{"compound": "HgZn2SeTe2", "space_group": "P3m1", "system": "at 4 GPa", "method": "revPBE", "volume [Å³ per atom]": 28.1}
{"compound": "ZrTi3NbN5", "space_group": "I4mm", "system": "-1.2% biaxial strain in the (001) plane", "method": "CHGNet 0.3.0 (machine-learned potential)", "volume [Å³ per atom]": 10.4}
{"compound": "tetragonal TaP", "space_group": "I41md", "system": "uniaxially strained by -4.5% along [100]", "method": "PBEsol", "volume [Å³ per atom]": 15.3}
{"compound": "orthorhombic ordered In0.5Ga0.5N", "space_group": "Pmn21", "system": "uniaxially strained by -1% along [010]", "method": "PBE", "volume [Å³ per atom]": 13.7}
{"compound": "BaCdSb2", "space_group": "I4/mmm", "system": "-4.5% biaxial strain in the (001) plane", "method": "PBEsol", "volume [Å³ per atom]": 29.2}
{"compound": "GaAl3O6", "space_group": "R3", "method": "PBE", "volume [Å³ per atom]": 9.1}
{"compound": "rocksalt SnTe", "space_group": "Fm-3m", "method": "LDA", "volume [Å³ per atom]": 30.1, "expt.": "volume = 31.45 Å³/atom (diffraction)"}
{"compound": "cubic Au4ScY3", "space_group": "Im-3m", "method": "PBE", "volume [Å³ per atom]": 22.6}